First-principles data

## hcp Cd (P6_3/mmc), ε_biax = +2% in the (0001) plane
LDA results
remark: without LO-TO splitting
highest Γ-point phonon frequency: 125 cm⁻¹

## t-Te
PBEsol results
remark: without LO-TO splitting
highest Γ-point phonon frequency: 124 cm⁻¹
observed: highest zone-centre phonon 141 cm⁻¹ (Raman at room temperature)

## SnSi3 (P3m1), at the lattice parameters of GeSi3
GFN1-xTB (tight binding) results
remark: without LO-TO splitting
highest Γ-point phonon frequency: 502 cm⁻¹

## Ga4C (Pm-3m)
PBE results
remark: without LO-TO splitting
highest Γ-point phonon frequency: 299 cm⁻¹

## InAlN2 (P3m1), ε_[0001] = -0.75%, uniaxial
PBEsol results
remark: without LO-TO splitting
highest Γ-point phonon frequency: 713 cm⁻¹

## InBSb2 (R3m)
PBE results
remark: without LO-TO splitting
highest Γ-point phonon frequency: 510 cm⁻¹

## SrMgS2 (R-3m)
PBE results
remark: doubtful; without LO-TO splitting
highest Γ-point phonon frequency: 349 cm⁻¹

## SbB7N8 (Cmm2)
GFN1-xTB (tight binding) results
remark: without LO-TO splitting
highest Γ-point phonon frequency: 1478 cm⁻¹